DFT results

Q: What does DFT (PBEsol) give for monoclinic AlNaSe$_{2}$ [C2/c, No. 15] (-1.6% isotropic strain within the (001) plane)?
A: The energy difference ΔE with respect to the unstrained lattice is 1.732 meV atom⁻¹ and the mean in-plane normal stress in the tension-positive convention is -0.619 GPa.

Q: What does SOGGA11 give for LiTaN2 [I-42d]?
A: The electron effective mass m* is 0.49 m_0.

Q: What does hybrid DFT (HSE06) give for rhombohedral AlIn$_{3}$S$_{6}$ [R3, No. 146]?
A: The theoretical band gap is 1.95 eV.

Q: What does r2SCAN+SOC give for VPt [P4/mmm]?
A: The DOS near E$_{F}$ (about ±0.2 eV) is 0.623 states/eV per atom, the mean carrier speed at the Fermi energy is 4.882 10⁵ m/s, the Drude ħω_p (rms average over x, y and z) is 5.599 eV, the bare in-plane plasma frequency ω$_{p}$,ab is 5.741 eV, the Drude plasma energy ħω_p along the c axis is 5.303 eV and the orientation-averaged ρλ product is 8.756 10⁻¹⁶ Ω m².

Task: estimate the PET-OMAD-S (machine-learned potential) result for orthorhombic Al$_{2}$InSrZn [Imm2, No. 44].
Answer: formation energy from the elements -0.27 eV atom⁻¹

Task: estimate the hybrid DFT (HSE06) result for monoclinic Au$_{3}$F$_{5}$HLi$_{3}$ [Cm, No. 8].
Answer: formation energy from the elements -1.66 eV atom⁻¹

Task: estimate the hybrid DFT (HSE06) result for ZnHfN2 [R-3m].
Answer: theoretical minimum vertical band gap 2.936 eV

Q: What does DFT (r2SCAN) give for rhombohedral CGeSi$_{8}$ [R3m, No. 160]?
A: The DOS near E$_{F}$ (about ±0.2 eV) is 0.036 states/eV per atom.

Q: What does r2SCAN+SOC give for tetragonal InLa$_{2}$Sr [P4/mmm, No. 123]?
A: The mean carrier speed at the Fermi energy is 1.987 10⁵ m/s.

Q: What does r2SCAN+D3(BJ)-ATM give for trigonal AsBaBiO$_{6}$ [P312, No. 149] (remark: doubtful)?
A: The directional harmonic mean hole mass ⟨1/m$_{h}$*⟩⁻¹ is 5.625 m_0.

Task: estimate the DFT (PBEsol) result for monoclinic Ba$_{5}$SSe$_{3}$SrTe$_{2}$ [Cm, No. 8].
Answer: mean electronic dielectric constant ε$_{∞}$ 5.732 and long-wavelength index of refraction (isotropic average) 2.394

Task: estimate the hybrid DFT (HSE06) result for cubic Ga$_{4}$InMgS$_{8}$ [F$\bar{4}$3m, No. 216] (-1% [111] uniaxial strain).
Answer: DOS near E$_{F}$ (about ±0.4 eV) 0.162 states/eV per atom, energy difference ΔE with respect to the unstrained lattice 0.584 meV atom⁻¹ and uniaxial stress (tension positive) -0.944 GPa

Q: What does PBEsol on HSE06 bands+SOC give for rhombohedral InN$_{4}$Sc$_{2}$Y [R$\bar{3}$m, No. 166]?
A: The isotropic average of the electron mobility at T = 300 K is 254.0 cm²/(V s), the electron mobility (⊥ c, 300 K) is 278.5 cm²/(V s), the 300 K electron mobility along the crystallographic c-axis is 205.0 cm²/(V s), the hole mobility at 300 K averaged over x, y and z is 162.1 cm²/(V s), the mobility of holes parallel to the basal plane at T = 300 K is 180.8 cm²/(V s) and the mobility of holes in the c direction at 300 K is 124.6 cm²/(V s).

Q: What does AM05+U give for monoclinic HgIO$_{2}$Sb [P2$_{1}$/m, No. 11]?
A: The directional harmonic mean hole mass ⟨1/m$_{h}$*⟩⁻¹ is 1.096 m_0.

Q: What does r2SCAN0 give for cubic AsNiSc [F$\bar{4}$3m, No. 216] (-1.5% isotropic strain within the (001) plane)?
A: The theoretical band gap is 1.37 eV.

Task: estimate the DFT (PBEsol) result for monoclinic Al$_{5}$AsGaP$_{5}$ [Cm, No. 8] (at a pressure of 2 GPa).
Answer: cell volume per atom 20.3 A^3/atom

Q: What does r2SCAN+D3(BJ) give for cubic GeRu$_{4}$Zr$_{3}$ [Im$\bar{3}$m, No. 229]?
A: The cell volume per atom is 16.0 A^3/atom.

Task: estimate the HISS result for orthorhombic CuPtRuTa [Pmmm, No. 47].
Answer: theoretical band gap 0.00 eV

Q: What does DFT (r2SCAN) give for orthorhombic Mg$_{3}$V$_{2}$O$_{8}$ (magnesium orthovanadate) [Cmce, No. 64] (uniaxial ε_[001] = +3.6%, ε$_{⊥}$ = 0)?
A: The mean NN distance is 1.801 Å, the min. Mg–1NN distance is 2.031 Å and the distance from Mg to its farthest first-shell neighbor is 2.164 Å.

Q: What does DFT (PBEsol) give for tetragonal Au$_{2}$Cu$_{2}$Mg$_{2}$ScZr [P$\bar{4}$m2, No. 115]?
A: The ρ(300 K) is 30.6 μΩ·cm.

Q: What does DFT (r2SCAN) give for monoclinic Rb$_{2}$S$_{4}$ScY [P2/m, No. 10] (remark: doubtful)?
A: The electron effective mass m* is 0.68 m_0.

Q: What does hybrid DFT (HSE06) give for TiVNi2Si4 [P4/mmm]?
A: The magnetic moment is 0.15 μB/atom.

Task: estimate the DFT (r2SCAN) result for hexagonal AuCNb$_{2}$ [P6$_{3}$/mmc, No. 194].
Answer: lowest optical-branch frequency at the BZ center (negative for an imaginary mode) 57.32 1/cm

Q: What does DFT (PBEsol) give for tetragonal strontium zirconium trioxide [I4/mcm, No. 140]?
A: The cell volume per atom is 13.7 A^3/atom.
When SrZrO3 (Pnma) is measured, the volume is 13.79 Å³/atom (diffraction).

Task: estimate the r2SCAN+SOC result for NiAg2Zn3 [P4/mmm].
Answer: cell volume per atom 14.2 A^3/atom

Task: estimate the DFT (PBEsol) result for tetragonal MgSrZn$_{5}$ [I$\bar{4}$m2, No. 119].
Answer: lowest optical-branch frequency at the BZ center (negative for an imaginary mode) 64.06 1/cm, phonon-limited in-plane resistivity ρ$_{ab}$ at 300 K 19.80 μΩ·cm, phonon-limited resistivity along the c axis at 300 K 16.75 μΩ·cm, electron-phonon mass enhancement parameter λ 0.446 and conduction-electron mean free path at 300 K 8.969 nm

Task: estimate the WC result for orthorhombic copper germanium selenide.
Answer: DOS near E$_{F}$ (about ±0.2 eV) 0.157 states/eV per atom

Task: estimate the HSE12s result for trigonal S$_{3}$TeTi$_{2}$ [P3m1, No. 156].
Answer: DOS near E$_{F}$ (about ±0.2 eV) 0.271 states/eV per atom

Task: estimate the hybrid DFT (HSE06) result for Cs2CaZn2Se3S [Cm] (on the lattice of Cs2SrZn2Se3S).
Answer: lowest optical-branch frequency at the BZ center (negative for an imaginary mode) 38.60 1/cm

Q: What does PBE0-1/3 give for triclinic Cs$_{2}$SSb$_{2}$Te$_{3}$ [P1, No. 1]?
A: The theoretical band gap is 3.02 eV.

Q: What does PET-MAD-S 1.6 (machine-learned potential) give for PdAl2 [Fm-3m] (+2.4% biaxial strain in the (001) plane) (remark: without LO-TO splitting)?
A: The highest Γ-point phonon frequency is 294 1/cm.

Task: estimate the DFT (PBEsol) result for Li6S2Se [I4/mmm] (+1.5% biaxial strain in the (001) plane).
Answer: cell volume per atom 16.2 A^3/atom